DFT results

compound & symmetry & system & functional & remark & result & experiment \\
\hline
phoenicochroite (lead chromate oxide) & - & compare: mixture & LDA against the same mixture relaxed again & - & formation energy with respect to competing phases (LDA) -298 meV per atom & - \\
monoclinic Mg$_2$CdTe$_3$ & Cc & - & DD-RSH-CAM with spin-orbit coupling & - & calculated E$_g$^dir − E$_g$ (DD-RSH-CAM) 0.00 eV & - \\
tetragonal TiW$_7$ & P4/mmm & - & optB86b-vdW & - & magnetic moment 0.00 μB/atom & - \\
thortveitite-type lutetium pyrosilicate & - & - & r2SCANh & - & static dielectric constant κ 8.2 & - \\
orthorhombic Sr$_2$MgAs$_2$ & Ibam & - & r2SCAN+rVV10 & - & volume per atom 28.2 Å^3/atom & - \\
rhombohedral Sc$_4$NiPt$_2$ & R$\bar{3}$m & - & the Boltzmann equation for a metal (on r2SCAN's electron-phonon coupling, with PBEsol's spin-orbit correction) & - & electronic mean free path ℓ at T = 300 K from r²SCAN, with any spin–orbit coupling correction included 8.7 nm; ρ$_{ph}$(300 K) 24.79 micro-ohm cm; r2SCAN resistivity of a square wire of width 8 nm at 300 K, including any spin-orbit correction 46.8 micro-ohm cm; electron transport relaxation time τ$_{tr}$ at 300 K (Drude model, r2SCAN, incl. any SOC correction) 20.3 fs; maximum-to-minimum directional resistivity ratio from r2SCAN with any spin-orbit coupling correction 1.22; electrical resistivity due to phonon scattering at 300 K in the direction of highest conductivity (r²SCAN plus any spin-orbit coupling correction) 23.31 micro-ohm cm & - \\
MgSiAsP & Cc & temperature: 300, mass of: As, mass: 31.0 & Boltzmann equation in r2SCAN, with As's mass set to 31 & - & r2SCAN Boltzmann-transport lattice thermal conductivity κ$_{lat}$ at 300 K, averaged over x, y and z, with the mass of one element artificially changed 22.82 W m⁻¹ K⁻¹; lattice thermal conductivity along the most conductive direction at 300 K (BTE, r2SCAN, atomic mass of one element changed) 23.55 W m⁻¹ K⁻¹; lattice thermal conductivity along the least conductive direction at 300 K (BTE, r2SCAN, one element's atomic mass modified) 22.27 W m⁻¹ K⁻¹; ratio of κ$_{ph}$ along the most conductive direction to that along the least conductive at 300 K with one element assigned a different mass (Boltzmann transport, r²SCAN meta-GGA) 1.06; isotopically pure average lattice thermal conductivity at 300 K (r2SCAN, BTE, one element's mass changed) 23.29 W m⁻¹ K⁻¹; mean fractional linewidth ⟨Γ/ω⟩ at T = 300 K from the phonon BTE (r2SCAN, one element assigned a different mass) 0.64 % & - \\
rhombohedral As$_2$Te$_2$Se & R$\bar{3}$m & temperature: 900, carriers: electrons, doping: 19 & r2SCAN meta-GGA & - & POP share of the total electron scattering rate at 900 K (pure crystal) 82 %; intrinsic electron–polar-phonon scattering rate at 900 K 101.6 per ps; σ (AMSET, n$_e$ = 10¹⁹ cm⁻³, T = 900 K) 75 S/cm; electron DP constant 4.5 eV; AMSET input high-frequency relative permittivity 32.9 & - \\
triclinic CuCo$_2$(PO$_4$)$_2$ & P$\bar{1}$ & - & Boltzmann equation in the hybrid HSE06 & - & off-diagonal share of the lattice thermal conductivity at 300 K in an HSE06 BTE calculation 2.77 %; phonon ⟨Γ/ω⟩ at 300 K (HSE06, BTE) 1.66 % & - \\
orthorhombic Sr$_2$BeO$_3$ & Cmce & - & r2SCAN meta-GGA & - & r2SCAN Boltzmann-transport lattice thermal conductivity κ$_l$ along the best-conducting direction at 300 K 4.14 W m⁻¹ K⁻¹ & - \\
monoclinic Rb$_3$FeO$_3$ & C2/m & - & r2SCAN meta-GGA & - & volume per atom 20.0 Å^3/atom & - \\
tetragonal MgHgGe$_2$P$_4$(123) surface & I$\bar{4}$ & - & r2SCAN meta-GGA & may be polar & surface energy σ 0.82 J/m^2 & - \\
rhombohedral SnSi$_3$Te$_4$ & R3m & - & r2SCAN+rVV10 with the gap of HSE06, with independent particles & - & film extinction coefficient at 248 nm 2.30; 248 nm refractive index (RI) of the film 1.31 & - \\
InZr3N2 & P63/mmc & - & r2SCAN meta-GGA & - & relative width of the superconducting gap distribution on the Fermi surface in r2SCAN, with any spin-orbit coupling correction 63 %; defect-free London length λ$_L$ calculated with r2SCAN, including the spin-orbit correction if any 96 nm; intrinsic coherence length ξ$_0$ (r²SCAN, SOC-corrected where applicable) 36 nm; λ⟨ω²⟩ (r2SCAN, with any SOC correction) 730 meV²; logarithmic moment ω$_{log}$ of the Eliashberg spectral function at the r2SCAN level, after any spin-orbit correction 24.2 meV & - \\
chalcopyrite copper gallium telluride & - & temperature: 300 & r2SCAN+rVV10 & - & r2SCAN Boltzmann-transport lattice thermal conductivity κ$_l$ along the best-conducting direction at 300 K 13.22 W m⁻¹ K⁻¹; κ$_L$ (avg., isotopically pure, 300 K, r2SCAN-BTE) 13.47 W m⁻¹ K⁻¹; four-phonon scattering rate of heat-carrying phonons normalized to their total rate at 300 K (Boltzmann equation, r2SCAN functional) 15.7 %; r2SCAN BTE mean free path Λ$_{50}$ at 50% thermal conductivity accumulation at 300 K 199.9 nm; κ$_{ph}$,a (300 K, r2SCAN BTE) 13.22 W m⁻¹ K⁻¹; lattice contribution to the thermal conductivity along b at 300 K (Boltzmann transport, r2SCAN meta-GGA) 13.22 W m⁻¹ K⁻¹ & thermal conductivity = 6.7 W/(m K) (300 K, less the electrons' part, lattice part) \\
cubic HgCd$_7$Te$_8$ & F$\bar{4}$3m & - & strained cells' levels (r2SCAN, without spin-orbit coupling) & - & electron DP constant 5.0 eV & - \\
orthorhombic LiV$_2$O$_5$ & Pmn2$_1$ & - & r2SCAN+U & - & calculated smallest valence-to-conduction band separation at the same k-point 1.41 eV & - \\
cubic La$_4$Te$_3$ & I$\bar{4}$3d & - & r2SCAN+rVV10 & - & volume per atom 31.5 Å^3/atom & - \\
orthorhombic Li$_3$MoO$_4$ & Pmmn & - & r2SCAN meta-GGA & - & magnetic moment 0.00 μB/atom & - \\
Nb5GaB2 & I4/mcm & (102) surface & r2SCAN meta-GGA & - & surface energy σ 2.60 J/m^2 & - \\
orthorhombic Ca$_2$CdAs$_2$ & Cmc2$_1$ & - & r2SCAN meta-GGA & - & ρ 4.46 g/cm^3; ΔE vs. competing phases -54 meV per atom; cohesive energy per atom 3.32 eV atom⁻¹ & - \\
V-phase Ti$_4$Ni$_4$Si$_7$(321) surface & - & nonmagnetic calculation & r2SCAN meta-GGA & - & surface energy σ 2.13 J/m^2 & - \\
trigonal HfTiInN & P$\bar{3}$m1 & temperature: 300, mass of: Hf, mass: 47.9 & Boltzmann equation in r2SCAN, with Hf's mass set to 47.9 & without scattering by electrons; metallic, and in good metals electrons carry most of the heat; the lattice part leaves out scattering by electrons, so may be too high & κ$_l$,b (300 K, BTE, r2SCAN, mass substitution on one element) 20.36 W m⁻¹ K⁻¹; lattice thermal conductivity along the c axis at 300 K (BTE, r2SCAN, one element's mass modified) 7.77 W m⁻¹ K⁻¹ & - \\
hexagonal SrCuGe & P$\bar{6}$m2 & - & r2SCAN meta-GGA & - & root-mean-square band velocity at E$_F$ 5.85 10⁵ m/s; plasma frequency for light polarized along a 5.58 eV; Drude plasma frequency for E ∥ b 5.58 eV; c-axis plasma frequency 2.18 eV & - \\
tetragonal HgBeS$_2$ & I$\bar{4}$2d & - & a photodiode's simulation (drift-diffusion, with HSE06's gap and AMSET on r2SCAN's bands) & - & photodetector bandwidth 3.87 GHz; bandwidth-efficiency product 3.87 GHz; saturation photocurrent density 290.1 A/cm²; quantum efficiency under 355 nm illumination 100 % & - \\
orthorhombic HgCd$_2$SeS$_2$ & Cmc2$_1$ & - & r2SCAN+rVV10 & - & κ$_{ph}$,a (300 K, r2SCAN BTE) 0.85 W m⁻¹ K⁻¹; lattice contribution to the thermal conductivity along b at 300 K (Boltzmann transport, r2SCAN meta-GGA) 0.95 W m⁻¹ K⁻¹; lattice thermal conductivity κ$_L$ in the c direction at 300 K from the phonon BTE with the r2SCAN functional 1.15 W m⁻¹ K⁻¹; r2SCAN BTE mean free path Λ$_{50}$ at 50% thermal conductivity accumulation at 300 K 9.0 nm; κ$_L$ (avg., isotopically pure, 300 K, r2SCAN-BTE) 0.99 W m⁻¹ K⁻¹; four-phonon scattering rate of heat-carrying phonons normalized to their total rate at 300 K (Boltzmann equation, r2SCAN functional) 33.2 % & - \\
chalcopyrite CdSnP2 & I-42d & - & strained cells' stresses (r2SCAN) & - & longitudinal elastic modulus (AMSET input) 107 GPa & - \\
triclinic Ti$_2$ON$_2$ & P1 & - & r2SCAN meta-GGA & - & calculated smallest valence-to-conduction band separation at the same k-point 1.34 eV & - \\
trigonal magnesium orthosilicate & P$\bar{3}$m1 & - & HSE06 hybrid DFT & - & lattice thermal conductivity along the most conductive direction at 300 K from the Boltzmann transport equation with HSE06 12.83 W m⁻¹ K⁻¹ & - \\
Sr2CuTeO6 & I4/m & - & r2SCAN+U with independent particles and r2SCAN+U's gap & - & high-frequency dielectric constant ε$_∞$ in the independent-particle approximation 4.37; linear absorption coefficient at a wavelength of 589 nm 0.00 per μm & - \\
B4MnMoV2 & Pmm2 & - & r2SCAN meta-GGA & - & bulk elastic modulus 268 GPa & - \\
tetragonal Sr$_3$Rh$_2$O$_7$ & I4/mmm & - & r2SCAN, from the Fermi surface & - & directionally averaged Drude plasma energy 2.99 eV & - \\